Computed values

## damiaoite (In2Pt)
DFT-LDA results
N(E) within ~0.2 eV of E_F: 0.368 states/eV per atom
Fermi-surface average of v_F: 11.58 10⁵ m/s

## InO6RbZr2 in I-42m, at a pressure of 2 GPa
DFT (PBE) results
a-axis length: 5.714 angstrom
lattice parameter c: 8.304 angstrom
mass per unit volume: 5.864 g cm⁻³
average nearest-neighbor distance ⟨d_NN⟩: 2.192 angstrom
shortest Rb–neighbor distance in the first coordination shell: 2.837 angstrom
distance from Rb to its farthest first-shell neighbor: 3.123 angstrom

## Ga5InP6 in P3m1
PET-OMat-S (machine-learned potential) results
min. optical phonon freq. at Γ (imag. as negative): 42.31 cm⁻¹

## C in Fd-3m
DFT (PBEsol) results
volume: 5.6 Å3/atom
experiment: volume 5.67 Å³/atom (293 K, diffraction)

## CoEu3O4 in Pm-3m
r2SCAN meta-GGA results
magnetic moment: 2.76 Bohr magnetons per atom

## Al2BGa3N6 in Cm
DFT (PBEsol) results
E_form: -0.88 eV atom⁻¹

## Pt2SSe5Sn, free-standing 2D crystal, +1% in-plane uniaxial strain perpendicular to the shortest lattice vector
DFT (PBE) results
a-axis length: 3.748 angstrom
b-axis lattice constant: 19.62 angstrom
average nearest-neighbor distance ⟨d_NN⟩: 2.516 angstrom
thickness excluding van der Waals radii: 3.014 angstrom
shortest S–neighbor distance in the first coordination shell: 2.416 angstrom
distance from S to its farthest first-shell neighbor: 2.447 angstrom

## calcite-type CO3Sr, ε_[1-100] = +3%, uniaxial
r2SCAN meta-GGA results
remark: doubtful
harmonic mean of the directional hole effective masses: 2.659 m_0

## S2Se2SnZr in Cm, (100) in-plane biaxial strain of +2.4%
r2SCAN+D3(BJ) results
distance from Se to its farthest first-shell neighbor: 2.811 angstrom
ε_⊥ (normal to the (100) plane): -1.946 %

## Hg4S3Te in Cm
revPBE results
theoretical energy gap: 0.00 eV

## GeHfO4 in P-4m2
DFT-LDA results
theoretical energy gap: 0.84 eV

## C5Ti2V2W in R3m
GFN1-xTB (tight binding) results
remark: without LO-TO splitting
highest Γ-point phonon frequency: 666 cm⁻¹

## MnO6Se2 in P2_1/c, ε_[001] = -1.5%, uniaxial
DFT (PBEsol) results
volume: 13.6 Å3/atom

## cubic perovskite CdCl3Rb, in the CsCdCl3 lattice
GW (G0W0@PBE) results
theoretical energy gap: 3.42 eV

## Mo5N6W in C2/m, ε_[010] = +2%, uniaxial
DFT (PBEsol) results
N(E) within ~0.4 eV of E_F: 0.468 states/eV per atom
strain energy: 5.926 meV atom⁻¹
applied uniaxial stress (σ > 0 for tension): 9.399 GPa

## Ge2SeSn2Te3 in Cm
AM05 results
theoretical minimum direct band gap: 0.484 eV

## PtNi3GeSi3 in Pm, +1% biaxial strain in the (001) plane
DFT (PBEsol) results
a-axis length: 5.286 angstrom
b-axis lattice constant: 3.486 angstrom
lattice parameter c: 5.669 angstrom
mass per unit volume: 8.392 g cm⁻³
average nearest-neighbor distance ⟨d_NN⟩: 2.309 angstrom
shortest Pt–neighbor distance in the first coordination shell: 2.373 angstrom

## Te2W, free-standing 2D crystal
r2SCAN meta-GGA results
average in-plane Young's modulus Y_2D: 91.45 N/m

## Co5NiSi3 in Amm2
DFT (PBEsol) results
E_form: -0.42 eV atom⁻¹

## Ti2IrPtSi4 in Pm, +3% biaxial strain in the (100) plane
DFT-LDA results
a-axis length: 4.919 angstrom
b-axis lattice constant: 4.047 angstrom
lattice parameter c: 5.748 angstrom
mass per unit volume: 8.645 g cm⁻³
average nearest-neighbor distance ⟨d_NN⟩: 2.500 angstrom
shortest Ti–neighbor distance in the first coordination shell: 2.549 angstrom

## Pb2SnZrO6 in P4/mmm
MACE-MPA-0 (machine-learned potential) results
E_form: -2.02 eV atom⁻¹

## La2V2O9 in C2/m
PET-OMat-S (machine-learned potential) results
min. optical phonon freq. at Γ (imag. as negative): -682.6 cm⁻¹

## AlBGaN3 in P3m1, at a pressure of 6 GPa
r2SCAN meta-GGA results
harmonic mean of the directional hole effective masses: 0.578 m_0

## Na2H2OSe in Pm, at 4 GPa
HSEsol results
theoretical minimum direct band gap: 3.969 eV

## SbP4TaO10 in Pc, -1.5% biaxial strain in the (010) plane
DFT (PBE) results
strain energy: 1.147 meV atom⁻¹
mean in-plane stress σ_∥ (positive = tensile): -0.756 GPa

## 2H-CSi, ε_[0001] = -1.5%, uniaxial
GW (G0W0@PBE) results
theoretical energy gap: 3.15 eV
experiment: unstrained CSi (2H, P63mc): band gap 3.2 eV

## Al2LiNi in Fm-3m, in the LiIrAl2 lattice
WC results
N(E) within ~0.2 eV of E_F: 0.261 states/eV per atom
Fermi-surface average of v_F: 9.166 10⁵ m/s
maximum site-projected spin moment: 0.000 Bohr magnetons

## half-Heusler TaFeSb in F-43m
WC results
volume: 17.1 Å3/atom

## SSn6 in P-31c, (0001) in-plane biaxial strain of -0.5%
rev-vdW-DF2 results
ε_⊥ (normal to the (0001) plane): 0.395 %

## HfO8Si3 in P3m1
r2SCAN meta-GGA results
harmonic mean of the directional hole effective masses: 1.627 m_0

## OZn, at a pressure of 8 GPa
rigid-ion Morse (force field) results
volume: 11.1 Å3/atom
experiment: OZn (P63mc) at ambient pressure: volume 11.90 Å³/atom (293 K, diffraction)

## orthorhombic KNbO3, starting from the Amm2 structure
DFT (PBE) results
E_form: -2.62 eV atom⁻¹
experiment: formation enthalpy -1336 kJ/mol (orthorhombic perovskite, powder, 298 K, oxide melt solution calorimetry with thermochemical cycle)